At the r2SCAN meta-GGA level, V3Se4 [C2/m, monoclinic] (spin-paired calculation) shows an E_form of -0.8 eV atom⁻¹.
At the r2SCAN+rVV10 level, NaGaS2O8 [C2/m, monoclinic] shows an E_form of -1.8 eV atom⁻¹.
According to r2SCAN meta-GGA, Ta3Cs2Br9 [C2/m, monoclinic] has an E_form of -1.3 eV atom⁻¹.
According to r2SCAN meta-GGA, ZrMgY2O6 [P2_1/c, monoclinic] has an E_form of -3.6 eV atom⁻¹.
At the r2SCAN meta-GGA level, Al2Hf [I4_1/amd, tetragonal] shows an E_form of -0.5 eV atom⁻¹.
According to r2SCAN meta-GGA, Nb2TiC3 [P-3m1, trigonal] has an E_form of -0.8 eV atom⁻¹.
At the r2SCAN meta-GGA level, Al4SiC4 [P6_3mc, hexagonal] shows an E_form of -0.2 eV atom⁻¹.
At the r2SCAN meta-GGA level, IrGe2 [Fm-3m] shows an E_form of -0.2 eV atom⁻¹.
At the r2SCAN meta-GGA level, In5La [Cmmm, orthorhombic] shows an E_form of -0.4 eV atom⁻¹.
According to HSE06 hybrid DFT, In2Ba3O6 [I4/mmm, tetragonal] has an E_form of -2.2 eV atom⁻¹.
According to r2SCAN meta-GGA, AgZnGaS3 [Cm] has an E_form of -0.7 eV atom⁻¹.
At the r2SCAN meta-GGA level, Cu2PdTi2 [P4/nmm, tetragonal] shows an E_form of -0.3 eV atom⁻¹.
At the r2SCAN meta-GGA level, V3Mn2O8 [P6_3mc, hexagonal] shows an E_form of -2.4 eV atom⁻¹.
According to r2SCAN+rVV10, AlNaRb2O3 [P-1, triclinic] has an E_form of -2.2 eV atom⁻¹.
According to r2SCAN meta-GGA, IrSrO4 [C2/c, monoclinic] has an E_form of -1.6 eV atom⁻¹.
According to r2SCAN+rVV10, BiLiCl4 [Cmmm, orthorhombic] has an E_form of -1.5 eV atom⁻¹.
According to r2SCAN+rVV10, NdGa3(BO3)4 [R32] has an E_form of -2.6 eV atom⁻¹.
Measurements on VPt3 (I4/mmm) find a formation enthalpy of -110 kJ/mol (direct synthesis calorimetry at 1473 K). At the r2SCAN meta-GGA level, D022 VPt3 [I4/mmm] shows an E_form of -0.5 eV atom⁻¹.
At the r2SCAN meta-GGA level, IrFeMg [P4mm, tetragonal] shows an E_form of -0.2 eV atom⁻¹.
According to r2SCAN meta-GGA, GaHg2CuS4 [I-4, tetragonal] has an E_form of -0.5 eV atom⁻¹.
According to r2SCAN meta-GGA, AgHf5Sb3 [P6_3/mcm, hexagonal] (spin-paired calculation) has an E_form of -0.5 eV atom⁻¹.
At the vdW-DF-cx level, ScSbTe [Pnma] shows an E_form of -0.9 eV atom⁻¹.
When NaClO4 (Cmcm) is measured, the formation enthalpy is -383.3 kJ/mol (298.15 K, evaluated thermochemical table). According to r2SCAN meta-GGA, orthorhombic sodium perchlorate [Cmcm, orthorhombic] has an E_form of -0.7 eV atom⁻¹.
According to r2SCAN+rVV10, InGeAs [Imm2, orthorhombic] has an E_form of -0.2 eV atom⁻¹.